Computed values

According to r2SCAN, BeAg2I4 (I-42m) has an ε(0) of 6.
At the DD-RSH-CAM level, KBiSe2 (R3m, No. 160) shows a calculated E_gap of 1.7 eV. Experiment gives KBiSe2 (R-3m) an optical gap of 1.09 eV (at room temperature, by diffuse reflectance, on a powder).
According to HSE06, AgAuCdGeTe4 (I-4, No. 82) has a calculated E_gap of 0.4 eV.
At the AFQMC level, CsBr (P63/mmc) shows a cohesive energy of 3.097 eV atom⁻¹. In experiments on CsBr (Pm-3m), the cohesive energy is 143.4 kcal/mol (298 K).
At the r2SCAN level, ordered Ge0.375Sn0.625 (R3m, No. 160) shows an average volume per atom of 31 Å3/atom.
At the PBEsol level, Zr2TiZn (P4/mmm, No. 123) shows a formation enthalpy of -0.1 eV atom⁻¹.
According to SevenNet-l3i5 (machine-learned potential), Ba2LaO3F (P4/nmm, No. 129) has a formation enthalpy of -3.1 eV atom⁻¹.
According to HISS, SrPdP (P-6m2) has a B0 of 82 GPa.
At the HISS level, Hg4SSe2Te (Pmm2, No. 25) shows a calculated Eg^dir of 0.157 eV.
According to PBEsol+SOC, TiMn2O6 (P-31m, No. 162) (remark: not the ground state) has a net magnetic moment μ of 0.7 μB per atom.
According to PBEsol, Cs2LiInF6 (P-3m1, No. 164) (remark: doubtful) has a hole conductivity effective mass (directional harmonic mean) of 4.532 m_0.
At the rVV10 level, Hf2SnS6 (P-3m1, No. 164) (under 1 GPa pressure) shows a frequency of the lowest Γ-point optical mode (negative values denote imaginary frequencies) of 23.07 1/cm.
According to PET-MAD-S 1.6 (machine-learned potential), MgGa2GeN4 (I-4, No. 82) has a second-order elastic constant C44 of 149.0 GPa, a polycrystalline Poisson's ratio ν (Hill average) of 0.251, an isotropic aggregate VP of 7.732 km s⁻¹, a polycrystalline transverse sound velocity of 4.461 km s⁻¹ and a θD from elastic constants of 652.8 K.
According to LDA, ZrRuRhGa (F-43m, No. 216) (sheared by +3.38% between the [110] and [001] axes) has a D(E) averaged from about 0.2 eV below to about 0.2 eV above EF of 0.100 states/eV per atom, a strain energy of 5.176 meV/atom and a shear stress σs of 3.307 GPa.
At the LDA level, KNa2As (Pmmn, No. 59) shows a calculated E_gap of 0.0 eV.
At the HSE06 level, elpasolite Cs2NaLuF6 shows an ω_max(Γ) of the simulation cell of 470.7 1/cm.
At the PET-OMAD-S (machine-learned potential) level, Hg3Zn5S5Se3 (P3m1, No. 156) shows a B0 of 62 GPa.
According to r2SCAN, tetragonal BaTiO3 (P4mm, No. 99) has a calculated Eg^dir of 2.699 eV. As measured, it has a smallest direct gap of 3.05 eV (298 K, optical absorption).
At the B3LYP+SOC level, chalcopyrite CdSiAs2 (sheared by +3% between the [110] and [001] axes) shows a calculated E_gap of 1.2 eV. In the lab, unstrained CdSiAs2 (chalcopyrite, I-42d) shows a band gap of 1.51 eV.
At the rVV10 level, PtTe2 (I4/mmm, No. 139) shows an average volume per atom of 28 Å3/atom. When PtTe2 (P-3m1) is measured, the volume is 24.43 Å³/atom (diffraction).
At the LDA level, Pt5GeSi3 (Amm2) (on the lattice of Pt5PdSi3) shows a D(E) averaged from about 0.2 eV below to about 0.2 eV above EF of 0.344 states/eV per atom.
According to PBEsol, Mg2Al3GaO8 (R-3m, No. 166) (remark: doubtful) has a hole conductivity effective mass (directional harmonic mean) of 2.163 m_0.
According to r2SCAN, Cu2IrMg (P4/mmm, No. 123) has an average volume per atom of 13 Å3/atom.
At the HSE06+D3(BJ) level, RePtMo2S8 (P-6m2, No. 187) shows an average volume per atom of 17 Å3/atom.